First-principles data

1. tetragonal MoCoAl5 (P4/mmm): DFT-HSE06 density of states N(E) averaged over approximately EF ± 0.2 eV 0.346 states/eV per atom, spin polarization P close to the Fermi level 0.75 %, max. atomic spin moment ms 1.056 μ_B
2. Ti2CAs (P63/mmc): rev-vdW-DF2 density of states N(E) averaged over approximately EF ± 0.2 eV 0.610 states/eV per atom
3. cubic TiAl3: DFT-HSE06 density of states N(E) averaged over approximately EF ± 0.2 eV 0.507 states/eV per atom, Fermi-surface average of vF 5.713 10⁵ m/s
4. cubic Mn2CoSn (F-43m), biaxial ε∥ = +1%, (111) plane: DFT-HSE06 density of states N(E) averaged over approximately EF ± 0.2 eV 0.433 states/eV per atom, E_strain 2.252 meV per atom, mean in-plane stress (negative in compression) 2.096 GPa
5. tetragonal ScMn2Si2 (I4/mmm): mBEEF density of states N(E) averaged over approximately EF ± 0.2 eV 0.544 states/eV per atom, spin polarization P close to the Fermi level -27.59 %, max. atomic spin moment ms 2.447 μ_B
6. tetragonal LaMnSi (P4/nmm): rVV10 density of states N(E) averaged over approximately EF ± 0.2 eV 0.765 states/eV per atom, spin polarization P close to the Fermi level -63.58 %, max. atomic spin moment ms 1.895 μ_B; vs experimental value: ordered moment = 3.27 μB (powder, for Mn, 1.4 K, neutron diffraction)
7. tetragonal NiAgTe (P4/nmm), lattice parameters set to NiCuTe values: HISS density of states N(E) averaged over approximately EF ± 0.2 eV 0.270 states/eV per atom
8. Ti4Cr (I4/m): OFR2 density of states N(E) averaged over approximately EF ± 0.2 eV 1.371 states/eV per atom